| formula | symmetry | system | functional | remark | result | experiment |
|---|---|---|---|---|---|---|
| AlAuSc2Ge2 | Pmm2 | - | vdW-DF | - | heat of formation -0.48 eV/atom | - |
| NbSrO3 | P4/mbm | uniaxial strain ε = -0.8% along [001] | LDA | - | ⟨ε⊥⟩ 0.259 % | - |
| Cd2AsI | P-6m2 | at p = 2 GPa | LDA | - | calculated band-gap energy 0.00 eV | - |
| Bh-ordered PtCo | - | - | GGA-PBEsol | - | minimum optical phonon frequency ω_min at the Γ point (imaginary modes negative) 143.7 cm⁻¹ | - |
| FeCrB4 | P-6m2 | uniaxial strain ε = +2% along [1-100] | PET-OMat-S (machine-learned potential) | - | average volume per atom 7.9 Å³ per atom | - |
| perovskite cesium cadmium fluoride | - | uniaxial strain ε = +2.4% along [001] | GGA-PBE | doubtful | orientationally averaged effective hole mass (harmonic average) 1.104 m0 | - |
| Zr3Ge3N8 | R3 | - | GGA-PBE | - | calculated band-gap energy 1.18 eV | - |
| rock-salt AgBr | Fm-3m | at 1 GPa | GW (G0W0@PBE) | - | calculated minimum direct band gap 3.749 eV | AgBr (phase not stated) at ambient pressure: smallest direct gap = 4.44 eV (4.2 K, exciton peak plus binding energy, optical absorption) |
| SbAlP2 | R3m | - | GGA-PBEsol | - | minimum optical phonon frequency ω_min at the Γ point (imaginary modes negative) 47.68 cm⁻¹ | - |
| SnRb2O2 | P212121 | - | PET-OMat-S+D3(BJ) (machine-learned potential) | without LO-TO splitting | top zone-centre optical mode 573 cm⁻¹ | - |
| 2H-silver gallium oxide | - | - | PBE+D3 | - | average volume per atom 12.4 Å³ per atom | AgGaO2 (Pna21): volume = 13.59 Å³/atom (293 K, diffraction) |
| SbO2F | P4/mmm | - | rSCAN | - | DOS near EF (about ±0.2 eV) 0.092 states/eV per atom | - |
| SnMoO4 | Pmn21 | - | GGA-PBEsol | - | average volume per atom 11.8 Å³ per atom | - |
| GaIn5Te6 | - | ultrathin sheet | LDA | - | calculated minimum direct band gap 1.716 eV | - |
| NaAlSi | P4/nmm | - | SevenNet-l3i5 (machine-learned potential) | - | B0 32 GPa | - |
| WCa2TeO8 | I-4 | - | GGA-PBEsol | - | calculated minimum direct band gap 2.808 eV | - |